Computed values

Y3Mg4Ga2 in P-62m / DFT-r2SCAN / enthalpy of formation: -0.41 eV atom⁻¹
double perovskite Ba2YUO6 / r2SCAN+U / enthalpy of formation: -3.58 eV atom⁻¹
ZrMn in P4/mmm / DFT-r2SCAN / theoretical Eg: 0.00 eV
ReB4 in P63/mmc / DFT-r2SCAN / theoretical density: 9.52 g cm⁻³ / energy relative to competing phases: 73 meV per atom / energy of cohesion: 6.66 eV atom⁻¹ / total density of states (TDOS) at EF: 0.18 per eV per atom
CrNb3N3 in Pm-3m / DFT-PBE / average volume per atom: 11.6 Å^3/atom
KVMoO6 in P-1 / r2SCAN+rVV10 / shear modulus G: 17 GPa / E: 43 GPa
Ba2PdO2Cl2 in I4/mmm / DFT-PBE / average volume per atom: 21.3 Å^3/atom
MoCl3 in Pmmn / r2SCAN+rVV10 / average volume per atom: 24.4 Å^3/atom; vs measured: MoCl3 (C2/c): volume 22.32 Å³/atom (diffraction)